At the r2SCAN+D4 level, rhombohedral GaBP2 (space group R3m) shows a mean electron effective mass of 0.31 m_e.

According to PET-MAD-S 1.6 (machine-learned potential), trigonal In4Al2AsBi5 (space group P3m1) has a formation energy of -0.1 eV/atom.

Experimentally, MgGeN2 (Pna21) has a band gap of 4.28 eV (film, optical transmittance). According to PBEsol, wurtzite-derived magnesium germanium nitride has a computed band gap of 2.7 eV.

According to rVV10, orthorhombic CuC4N3 (space group Ima2) has a lowest optical phonon at the zone centre (negative if imaginary) of 60.23 cm⁻¹.

According to r²SCAN, AlMo4 (space group I4/m) has a density of states within about 0.2 eV of the Fermi level of 0.530 states/eV per atom.

According to r²SCAN, MgTiNi4 (space group F-43m) has a volume of 12 Å³/atom.

At the MS0 level, Hg4CdS3Se2 (space group I4mm) shows a formation energy of -0.1 eV/atom.

According to DD-RSH-CAM, monoclinic K2CaIBr3 (space group Cm) (uniaxially strained by +1% along [010]) has a computed band gap of 6.2 eV.